crystal & space group & system & functional & result & expt. \\
\hline
ε-TaN & P$\bar{6}$2m, No. 189 & Ta-site Ru (Ru$_{\mathrm{Ta}}$) (6-fold site), 1 out of 18 & DFT (r2SCAN) & lattice constant a 5.228 Å; lattice constant c 2.910 Å; change in volume per atom 0.532 % & - \\
CaLaPt$_{4}$Sn$_{2}$ & P$\bar{6}$m2, No. 187 & Sn-site In (In$_{\mathrm{Sn}}$), 1 out of 8 & DFT (r2SCAN) & lattice constant a 4.576 Å; lattice constant c 9.385 Å; mean distance from the doped site to its 6 nearest neighbours 2.764 Å; change in volume per atom 0.015 % & - \\
ThCoSb & F$\bar{4}$3m, No. 216 & Co-site Pt (Pt$_{\mathrm{Co}}$), 1 out of 8 & DFT (r2SCAN) & lattice constant a 6.539 Å; mean distance from the doped site to its 8 nearest neighbours 2.909 Å; change in volume per atom 1.809 % & - \\
La$_{3}$GeN & C2/m, No. 12 & - & DFT (r2SCAN) & lattice constant a 9.930 Å; lattice constant b 9.930 Å; lattice constant c 5.143 Å & - \\
MgCd5S4Te2 & Cm & Cu substituting for Cd (site 3 of 5), 1 in 15 & DFT (r2SCAN) & lattice constant a 15.89 Å; lattice constant b 4.206 Å; lattice constant c 10.21 Å; mean distance from the doped site to its 4 nearest neighbours 2.451 Å; change in volume per atom -1.948 % & - \\
barite-type SrSO$_{4}$ & - & S-site Se (Se$_{\mathrm{S}}$), 12.5% Se-doped & hybrid DFT (HSE06) & lattice constant a 8.395 Å; lattice constant b 5.448 Å; lattice constant c 6.941 Å; mean distance from the doped site to its 4 nearest neighbours 1.632 Å; change in volume per atom 1.391 % & - \\
sinoite (Si$_{2}$N$_{2}$O) & - & Si-site vanadium, 1 out of 16 & DFT (r2SCAN) & lattice constant a 8.958 Å; lattice constant b 5.514 Å; lattice constant c 4.877 Å; mean distance from the doped site to its 4 nearest neighbours 1.834 Å; change in volume per atom 1.475 % & - \\
Hf$_{2}$TiPd$_{4}$As$_{4}$ & Pm, No. 6 & As-site Si (Si$_{\mathrm{As}}$) (next to 2 Hf, 4 Pd and 1 Ti), 1 out of 16 & DFT (r2SCAN) & lattice constant a 6.471 Å; lattice constant b 3.856 Å; lattice constant c 7.675 Å; mean distance from the doped site to its 7 nearest neighbours 2.608 Å; change in volume per atom -0.286 % & - \\
HfZr$_{2}$Cu & P4/mmm, No. 123 & - & DFT (r2SCAN) & lattice constant a 3.171 Å; lattice constant c 7.949 Å & - \\
Ti$_{2}$MoAu & P4/mmm, No. 123 & - & DFT (r2SCAN) & lattice constant a 3.227 Å; lattice constant c 6.239 Å; density 9.934 g/cm³; mean distance to the nearest neighbour 2.732 Å; shortest distance between two atoms 2.698 Å & - \\
coesite (SiO$_{2}$) & C2/c, No. 15 & O-site H (H$_{\mathrm{O}}$) (site 2 of 5), 1 out of 16 & hybrid DFT (HSE06) & lattice constant a 7.257 Å; lattice constant b 12.42 Å; lattice constant c 7.192 Å; mean distance from the doped site to its 2 nearest neighbours 1.722 Å; change in volume per atom 2.422 % & - \\
V3Pd5 & Cmmm & - & DFT (r2SCAN) & lattice constant a 7.697 Å; lattice constant b 7.816 Å; lattice constant c 3.758 Å & - \\
Zr7TiN8 & P4/mmm & - & DFT (r2SCAN) & lattice constant a 6.434 Å; lattice constant c 4.554 Å & - \\
YbBr$_{2}$ & Pbca, No. 61 & - & hybrid DFT (HSE06) & lattice constant a 7.163 Å; lattice constant b 14.01 Å; lattice constant c 7.389 Å; density 5.963 g/cm³; mean distance to the nearest neighbour 2.974 Å; shortest distance between two atoms 2.945 Å & a = 7.107 Å (single crystal, 293 K, single-crystal X-ray diffraction, on the paper's own axes) \\
V$_{6}$CrGa & Pm$\bar{3}$, No. 200 & Ga-site In (In$_{\mathrm{Ga}}$), 1 out of 4 & DFT (r2SCAN) & lattice constant a 4.738 Å; mean distance from the doped site to its 12 nearest neighbours 2.723 Å; change in volume per atom 1.537 % & - \\
cuprokalininite (CuCr$_{2}$S$_{4}$) & - & - & DFT (PBEsol) & lattice constant a 9.686 Å & a = 9.814 Å (diffraction) \\
α-PbO2-type SnO2 & Pbcn & As substituting for O, 1 in 16 & DFT (r2SCAN) & lattice constant a 4.739 Å; lattice constant b 6.047 Å; lattice constant c 5.418 Å; mean distance from the doped site to its 3 nearest neighbours 2.286 Å; change in volume per atom 8.859 % & - \\
Pb$_{7}$S$_{3}$Se$_{3}$Te & P1, No. 1 & - & hybrid DFT (HSE06) & lattice constant a 4.338 Å; lattice constant b 9.698 Å; lattice constant c 10.62 Å & - \\
Pb7STe6 & C2/m & - & DFT (r2SCAN) & lattice constant a 7.903 Å; lattice constant b 4.564 Å; lattice constant c 26.19 Å & - \\
CaY$_{3}$ & P6$_{3}$/mmc, No. 194 & Ca-site Ba (Ba$_{\mathrm{Ca}}$), 1 out of 6 & DFT (r2SCAN) & lattice constant a 7.473 Å; lattice constant c 5.848 Å; mean distance from the doped site to its 12 nearest neighbours 3.735 Å; change in volume per atom 1.248 % & - \\
Ti$_{8}$C$_{5}$ & R$\bar{3}$m, No. 166 & Ti-site Gd (Gd$_{\mathrm{Ti}}$) (3-fold site), 1 out of 16 & DFT (PBEsol) & lattice constant a 6.137 Å; lattice constant c 14.88 Å; mean distance from the doped site to its 3 nearest neighbours 2.381 Å; change in volume per atom 3.084 % & - \\
GaAl$_{2}$AsSb$_{2}$ & I$\bar{4}$m2, No. 119 & Ga-site Sn (Sn$_{\mathrm{Ga}}$), 1 out of 5 & DFT (r2SCAN) & lattice constant a 4.274 Å; lattice constant c 18.05 Å; mean distance from the doped site to its 4 nearest neighbours 2.827 Å; change in volume per atom 1.978 % & - \\
MnFeGa$_{2}$ & P4/mmm, No. 123 & - & DFT (r2SCAN) & lattice constant a 3.752 Å; lattice constant c 3.836 Å & - \\
TiNb14Al & P4/mmm & - & DFT (r2SCAN) & lattice constant a 6.601 Å; lattice constant c 6.551 Å & - \\
CsB$_{3}$H$_{8}$ & Cmcm, No. 63 & - & DFT (PBEsol) & lattice constant a 7.216 Å; lattice constant b 8.470 Å; lattice constant c 8.736 Å & - \\
Ti3VSi2Ge2 & Pmmm & - & DFT (r2SCAN) & lattice constant a 3.580 Å; lattice constant b 4.432 Å; lattice constant c 7.464 Å & - \\
Ru$_{3}$RhAl$_{4}$ & P4/mmm, No. 123 & - & DFT (r2SCAN) & lattice constant a 2.976 Å; lattice constant c 11.96 Å & - \\
Ca2Ni3P4 & P-4m2 & - & DFT (r2SCAN) & lattice constant a 3.878 Å; lattice constant c 9.160 Å & - \\
HfNb$_{2}$Si$_{2}$ & P4/mbm, No. 127 & - & DFT (r2SCAN) & lattice constant a 6.852 Å; lattice constant c 3.493 Å; density 8.515 g/cm³; mean distance to the nearest neighbour 2.564 Å; shortest distance between two atoms 2.418 Å & - \\
MgCd3Hg2Te6 & C2 & - & DFT (r2SCAN) & lattice constant a 6.537 Å; lattice constant b 19.66 Å; lattice constant c 6.550 Å & - \\
VPt$_{2}$S$_{4}$Te$_{2}$ & C2/m, No. 12 & - & r2SCAN+D3(BJ) & lattice constant a 18.80 Å; lattice constant b 3.551 Å; lattice constant c 5.836 Å; density 7.060 g/cm³; mean distance to the nearest neighbour 2.453 Å; β of the conventional cell 95.48 ° & - \\
AuO & P2$_{1}$/c, No. 14 & - & DFT (r2SCAN) & lattice constant a 5.897 Å; lattice constant b 3.785 Å; lattice constant c 5.640 Å; density 11.98 g/cm³; mean distance to the nearest neighbour 2.013 Å; β of the conventional cell 110.4 ° & - \\